DFT results

Calculations on Ge5C7 [Cm] (at 6 GPa) with DFT-LDA yield a calculated band-gap energy of 0.00 eV. In the lab, unstrained TiRh3 (Pm-3m) shows a band gap of 0 eV (a metal, no gap). Calculations on TiRh3 [Pm-3m] (on the lattice of TiPd3) with WC yield a calculated band-gap energy of 0.00 eV. Calculations on Al4NiRu [R-3m] with rSCAN yield a calculated band-gap energy of 0.00 eV. With B3LYP, we obtain for HO2Sc [Pmn2_1] a calculated band-gap energy of 6.57 eV. Experiment gives unstrained CuBr (zincblende, F-43m) a band gap of 3.1 eV. Calculations on CuBr-IV [P4/nmm] (+1.5% biaxial strain in the (001) plane) with HSE06 hybrid DFT (remark: doubtful: the cell may not be fully relaxed) yield a calculated band-gap energy of 2.43 eV. With GW (G₀W₀@PBE), we obtain for Ga2In2SSe3 [P3m1] a calculated band-gap energy of 1.25 eV. Calculations on N4Si2Zr [I-42d] with mBJ yield a calculated band-gap energy of 3.43 eV. With HSE06@PBE, we obtain for AlGa5P6 [Pm] (+3% biaxial strain in the (001) plane) a calculated band-gap energy of 1.82 eV. Experiment gives Ga4PAs3 (alloy, F-43m) a band gap of 1.72 eV (film, photoluminescence). Calculations on Ga4PAs3 [P-4m2] (on the lattice of Al4PAs3) with DFT (PBEsol) yield a calculated band-gap energy of 0.64 eV. Calculations on Hf2KLaO6 [Amm2] with HSE06@PBE yield a calculated band-gap energy of 5.57 eV. Calculations on GeMg2N4Si [Pc] (+0.75% uniaxial strain along [010]) with DFT (PBE) yield a calculated band-gap energy of 3.26 eV. With RPBE, we obtain for CNTaV [P31m] a calculated band-gap energy of 0.00 eV. With DFT-LDA, we obtain for a sheet of HfSn2SSe5 (+0.75% biaxial strain in its plane) a calculated band-gap energy of 0.25 eV. Experimentally, unstrained SZn (sphalerite, F-43m) has a band gap of 3.6 eV. Calculations on zinc-blende SZn [F-43m] (+2% biaxial strain in the (111) plane) with GW (G₀W₀@LDA) yield a calculated band-gap energy of 2.91 eV. With LAK, we obtain for InN3Sc2 [C2/m] a calculated band-gap energy of 1.75 eV. Calculations on Si3Sn [P-4m2] (+1.5% biaxial strain in the (001) plane) with PBE0 yield a calculated band-gap energy of 1.70 eV. Calculations on Ge2SbAlTe5 [P3m1] (-2% biaxial strain in the (0001) plane) with optB86b-vdW yield a calculated band-gap energy of 0.00 eV. With HSE03, we obtain for elpasolite (AlF6K2Na) (-1% biaxial strain in the (111) plane) a calculated band-gap energy of 9.19 eV. When MgO4Zn3 (alloy, P63mc) is measured, the band gap is 3.83 eV (film, optical absorption). With HSE06@PBE, we obtain for MgO4Zn3 [P3m1] (-1% biaxial strain in the (0001) plane) a calculated band-gap energy of 2.99 eV. With HSE06@PBE, we obtain for tetragonal SrC2 [I4/mmm] (+3% uniaxial strain along [001]) a calculated band-gap energy of 2.91 eV. Calculations on Ru4PdNi3Si4 [Pm] with r2SCAN meta-GGA yield a calculated band-gap energy of 0.00 eV. Calculations on In4SSe2Te [P3m1] (P3m1 order with 0% unlike pairs) with DFT-LDA (remark: doubtful: the gap is so narrow that the bands may be crossed or inverted) yield a calculated band-gap energy of 0.05 eV. With DFT (PBE), we obtain for O6OsSr2Zn [P4/mmm] a calculated band-gap energy of 0.00 eV. Experiment gives GeO2 (P3221) a band gap of 6.6 eV (hexagonal, quartz type). Calculations on quartz-type GeO2 with PW91 yield a calculated band-gap energy of 3.63 eV.